Computed values

PET-OMat-S (machine-learned potential) gives monoclinic NaOH a volume of 11 Å³ per atom. In experiments on it, the volume is 10.98 Å³/atom (diffraction). DFT (PBE) gives Sn3CdMgSe5 [Cm] a calculated smallest direct gap of 0.642 eV. hybrid DFT (HSE06) predicts that Bi2 O6 Sr1 Ti1 [R32] has a calculated band gap of 1.6 eV. LAK predicts that Al1 Bi2 Fe1 O6 [P4/mmm] (at 12 GPa) (remark: doubtful: the run may have ended in a false, metastable or unconverged electronic or spin state) has a density of states within about 0.2 eV of the Fermi level of 0.256 states/eV per atom, a spin polarisation near the Fermi level of -52.36 % and a largest spin moment on one atom of 2.403 μB. DFT (r2SCAN) predicts that Au1 H2 Zn1 [P4/mmm] has a density of states within about 0.2 eV of the Fermi level of 0.129 states/eV per atom. GLLB-SC gives C2 Hf1 Si1 [P3m1] a calculated band gap of 2.1 eV. HSE03 predicts that N4 O4 Ta3 V1 [Cm] (+3% uniaxial strain along [010]) has a calculated band gap of 2.2 eV. DFT (PBEsol) gives Al2 Ga1 In3 Sb6 [P3m1] (-0.5% biaxial strain in the (11-20) plane) a volume of 31 Å³ per atom. DFT (PBE) predicts that Hg3 Mn1 [P4/mmm] has a calculated band gap of 0.0 eV. DFT (PBEsol) predicts that YSi2NbO8 [I-4m2] (remark: doubtful) has a mean electron mass of 2.12 electron masses. DFT (PBEsol) gives Nb1 O4 Y1 [P2/c] (-1% biaxial strain in the (010) plane) a volume of 12 Å³ per atom. Measurements on unstrained Nb1 O4 Y1 (C2/c) find a volume of 12.22 Å³/atom (diffraction). DFT (r2SCAN) predicts that a freestanding sheet of S1 Se1 Sn1 (+2.4% uniaxial strain along a shortest lattice vector) has a mean electron mass of 0.35 electron masses. PBEsol+D3 gives Ge3 O8 Si1 [C2/m] (-1.6% uniaxial strain along [100]) a volume of 9 Å³ per atom. DFT (PBEsol) gives Fe2 Ni1 Pt1 [P4mm] (+3% uniaxial strain along [001], other dimensions held) a mean distance to the nearest neighbour of 2.553 Å, a shortest distance from Fe to its first shell of neighbours of 2.522 Å and a longest distance from Fe to its first shell of neighbours of 2.693 Å. DFT (LDA) gives CdHgZnSe3 [Imm2] a lowest optical phonon at the zone centre (negative if imaginary) of 27.86 cm⁻¹. rigid-ion Morse (force field) gives Mg4 O8 Si1 Sn1 [F-43m] a shear modulus (Hill average) of 57.58 GPa, a Young's modulus (Hill average) of 153.1 GPa, an elastic constant C11 of 202.8 GPa, an elastic constant C12 of 122.7 GPa, an elastic constant C44 of 73.46 GPa and a Poisson's ratio (Hill average) of 0.329.